First-principles data

* Mn4MgO8 (C2, No. 5), N_O (site 4 of 4), 1 in 16: DFT (PBEsol) calculated width of the largest electronic gap close to E_F 0.255 eV, calculated gap between the highest occupied and lowest unoccupied levels 0.255 eV
* Pb5S2Se2Te (Cm, No. 8), Vac_Se^× (site 2 of 2), 30-atom cell: HSE06 hybrid DFT calculated width of the largest electronic gap close to E_F 0.779 eV, calculated gap between the highest occupied and lowest unoccupied levels 0.779 eV
* wurtzite-stannite Cu2MgSiSe4, Mn_Cu, 1 in 8: r2SCAN+rVV10 calculated width of the largest electronic gap close to E_F 1.095 eV, calculated gap between the highest occupied and lowest unoccupied levels 0.000 eV
* AlK3O3 (C2/m, No. 12), Pb_Al, 1 in 4: HSE06 hybrid DFT calculated width of the largest electronic gap close to E_F 1.788 eV, calculated gap between the highest occupied and lowest unoccupied levels 1.462 eV, total magnetic moment per cell 1 μB, highest spin moment of any atom 0.241 μB
* hexagonal CdTe, Ga_Cd, 1 in 18: r2SCAN meta-GGA calculated width of the largest electronic gap close to E_F 0.879 eV, calculated gap between the highest occupied and lowest unoccupied levels 0.000 eV; vs measured: CdTe (P63mc): band gap = 1.47 eV (film, UV-Vis absorption)
* GaAlBN3 (Cc), neutral B vacancy, 36-atom cell: DFT (PBEsol) (remark: doubtful: the cell, or its vacuum, may be too small for this result) calculated width of the largest electronic gap close to E_F 1.673 eV, calculated gap between the highest occupied and lowest unoccupied levels 0.095 eV
* SnPb3S4 (Pm, No. 6), Vac_S^× (site 4 of 4), 32-atom cell: HSE06 hybrid DFT calculated width of the largest electronic gap close to E_F 0.269 eV, calculated gap between the highest occupied and lowest unoccupied levels 0.269 eV
* VBiMnO5 (P-1, No. 2), W_V, 1 in 4: HSE06 hybrid DFT calculated width of the largest electronic gap close to E_F 2.307 eV, calculated gap between the highest occupied and lowest unoccupied levels 2.307 eV, total magnetic moment per cell 1 μB, highest spin moment of any atom 4.395 μB; vs measured: undoped VBiMnO5 (P-1): band gap = 1.8 eV (powder, diffuse reflectance)
* AsSe2 (C2/m, No. 12), S_Se (site 3 of 4), 1 in 24: DFT-LDA calculated width of the largest electronic gap close to E_F 0.336 eV, calculated gap between the highest occupied and lowest unoccupied levels 0.336 eV
* rock-salt NaH: HSE06@PBE calculated width of the largest electronic gap close to E_F 4.867 eV, calculated gap between the highest occupied and lowest unoccupied levels 4.867 eV
* CuPS3 (P42/mnm, No. 136), Sn_P, 1 in 8: HSE06 hybrid DFT calculated width of the largest electronic gap close to E_F 2.163 eV, calculated gap between the highest occupied and lowest unoccupied levels 0.000 eV; vs measured: undoped CuPS3 (P42/mnm): band gap = 2.2 eV (298 K, UV-vis diffuse reflectance)
* BaMnPtO6 (P312), neutral H interstitial, 27-atom cell: HSE06 hybrid DFT calculated width of the largest electronic gap close to E_F 1.608 eV, calculated gap between the highest occupied and lowest unoccupied levels 0.842 eV, total magnetic moment per cell 4 μB, highest spin moment of any atom 2.894 μB
* LiHFeAsO5 (P-1), Mg substituting for Li, 1 in 4: r2SCAN+rVV10 (remark: not the ground state) calculated width of the largest electronic gap close to E_F 1.163 eV, calculated gap between the highest occupied and lowest unoccupied levels 0.000 eV
* spinel In2MgSe4: PBEsol+D3(BJ) calculated width of the largest electronic gap close to E_F 0.787 eV, calculated gap between the highest occupied and lowest unoccupied levels 0.787 eV
* Sr4N2HBr (R-3m), neutral H vacancy, 32-atom cell: BLYP+D3 (remark: doubtful: a missing or small moment may come from starting with too little spin, or none) calculated width of the largest electronic gap close to E_F 1.146 eV, calculated gap between the highest occupied and lowest unoccupied levels 0.000 eV
* Al2SSe2 (I41md, No. 109), As_S, 1 in 6: r2SCAN meta-GGA (remark: doubtful) calculated width of the largest electronic gap close to E_F 1.504 eV